Debye temperature: calculated and measured

### YbCu2Si2 (I4/mmm)
| source | value | notes |
|---|---|---|
| DFT-r2SCAN | 396 K | calculated |
| lab | 334 K | calorimetric, from T^3 term at 10-14 K, includes 4f electronic contribution, low-temperature specific heat |

### LaPd2Ge2 (I4/mmm)
| source | value | notes |
|---|---|---|
| DFT-PBEsol | 279.1 K | calculated |
| DFT-r2SCAN | 279 K | calculated |
| lab | 291 K | ThCr2Si2-type, calorimetric, thermal relaxation calorimetry |

### LaRu2Si2 (I4/mmm)
| source | value | notes |
|---|---|---|
| DFT-r2SCAN | 414 K | calculated |
| DFT-PBEsol | 409.3 K | calculated |
| PET-OMAD-S (machine-learned potential) | 374.3 K | calculated |
| lab | 320 K | polycrystal, calorimetric, low-temperature specific heat |

### LuMnSi (Pnma)
| source | value | notes |
|---|---|---|
| DFT-r2SCAN | 365 K | calculated |
| lab | 333 K | polycrystal, calorimetric, T³ term below 10 K |